Formula  Space group  Functional  Result  observed
orthorhombic Cs2CaSiTe4  No. 70  r2SCAN+rVV10  computed band gap 1.8 eV  -
trigonal Ni3Be2Si4  No. 164  r2SCAN  calculated density 4.70 g cm⁻³; cohesive energy 4.76 eV atom⁻¹; DOS at the Fermi level 0.237 per eV per atom  -
Cs2TeF6  Fm-3m  r2SCAN+rVV10  calculated density 4.42 g cm⁻³; cohesive energy 3.68 eV atom⁻¹  -
MgInF3  Pm-3m  HSE06  computed band gap 3.7 eV  -
orthorhombic K2NbOBr5  No. 44  optB86b-vdW, at 0 K, by one route  spontaneous polarization 14.6 μC cm⁻²  -
orthorhombic CoSCl  No. 59  r2SCAN+rVV10, averaged at 300 K  avg. m_h* 0.28 m_0  -
Sb2TeCl  R-3m  r2SCAN with spin-orbit coupling  r2SCAN+SOC band gap 0.04 eV; topological bandgap E_g from r2SCAN 0.04 eV  -
orthorhombic Na2NiP2  No. 63  r2SCAN  optical dielectric constant 14.69  -
tetragonal HfTa10O25  No. 115  r2SCAN  calculated density 8.09 g cm⁻³; formation energy with respect to competing phases 77 meV/atom; cohesive energy 7.37 eV atom⁻¹; DOS at the Fermi level 0.33 per eV per atom  -
trigonal GaGeSe  No. 164  optB86b-vdW  magnetic moment per atom 0.0 μB/atom  -
rhombohedral KSmO2  No. 166  PBEsol, at 300 K with vibrations  finite-temperature volume V at 300 K (DFT-PBEsol, vibrations included) 17.03 Å3/atom  -
tetragonal Sc2MgRu  No. 123  r2SCAN  mean atomic volume 20 Å3/atom  -
orthorhombic Zn(SCN)2  No. 43  DD-r2SCANH with spin-orbit coupling  computed band gap 7.7 eV  -
orthorhombic AlSeBr  No. 29  r2SCAN+rVV10  calculated density 3.69 g cm⁻³; formation energy with respect to competing phases -14 meV/atom; cohesive energy 3.76 eV atom⁻¹  AlSeBr (monoclinic, P21/m): density 2.98 g/cm³
monoclinic Na5(HPO4)(PO4)  No. 6  r2SCAN  mean atomic volume 13 Å3/atom  -
Pb2PoTe  R-3m  r2SCAN, of the electrons alone, at long wavelengths  Δn 0.025; refractive index 5.322  -
cubic W3Pt  No. 223  r2SCAN  mean atomic volume 16 Å3/atom  -
K2CuTaSe4  Fddd  HSE06  computed smallest valence-to-conduction band separation at the same k-point 2.96 eV  -
hexagonal TaNb2C3  No. 194  PBEsol  calculated density 10.16 g cm⁻³; DOS at the Fermi level 0.37 per eV per atom  -
triclinic ICl3 (iodine trichloride)  No. 2  r2SCAN+rVV10  mean atomic volume 30 Å3/atom  volume 30.47 Å³/atom (diffraction)
ThPt3  Pm-3m  r2SCAN  mean atomic volume 19 Å3/atom  -
Li5MgAlSn  R3m  r2SCAN, for the best-conducting or the mean polarisation  lowest plasmon energy for the most conductive or the average polarisation 1.82 eV  -
orthorhombic Na2PtAsP  No. 63  PBE  mean atomic volume 22 Å3/atom  -
tetragonal scheelite thallium perrhenate  -  HSE06+D3  enthalpy of formation -1.5 eV atom⁻¹  -
orthorhombic Na2PtS2  No. 36  r2SCAN  calculated density 5.07 g cm⁻³; formation energy with respect to competing phases -30 meV/atom; cohesive energy 3.78 eV atom⁻¹  -
cubic PaPtIn  No. 216  HSE06  computed smallest valence-to-conduction band separation at the same k-point 0.90 eV  -
rhombohedral BaGaH  No. 166  PBEsol  300 K nanowire resistivity for a square cross section 8 nm on a side 77.5 μΩ·cm  -
Cs5AuBi2  R-3m  r2SCAN+rVV10  enthalpy of formation -0.6 eV atom⁻¹  -
tetragonal GdCo2B2  No. 139  r2SCAN  calculated density 8.21 g cm⁻³; formation energy with respect to competing phases -65 meV/atom; cohesive energy 5.66 eV atom⁻¹; DOS at the Fermi level 0.33 per eV per atom  -
orthorhombic ZnIn2Se4 (zinc indium selenide)  No. 38  optB86b-vdW  magnetic moment per atom 0.0 μB/atom  -
ilmenite-type zinc metagermanate  -  a calculation of effective masses (r2SCAN on HSE06's structure, without spin-orbit coupling)  smallest principal effective mass of holes 1.88 m_0; hole effective mass in the heaviest direction 4.87 m_0; splitting between the top two valence bands at the VBM 0.31 eV; minimum CB to CB+1 separation ΔE_min around the CBM 3.67 eV; minimum VB1–VB2 splitting over states near the VBM 0.00 eV; energy separation between the CBM and the opposite-spin conduction band edge 0.00 eV  -
tetragonal CsSn2Br5  No. 140  r2SCAN  magnetic moment per atom 0.0 μB/atom  -